Computed values

As measured, Cl6K2Sn (Fm-3m) has a volume of 27.64 Å³/atom (diffraction). When Cl$_6$K$_2$Sn [Fm$\bar{3}$m, #225] is calculated with LDA, the cell volume per atom is 24.8 Å³ per atom. We ran GGA-PBEsol on LiNb2AgO6 [R32] and found that its cell volume per atom is 11.3 Å³ per atom.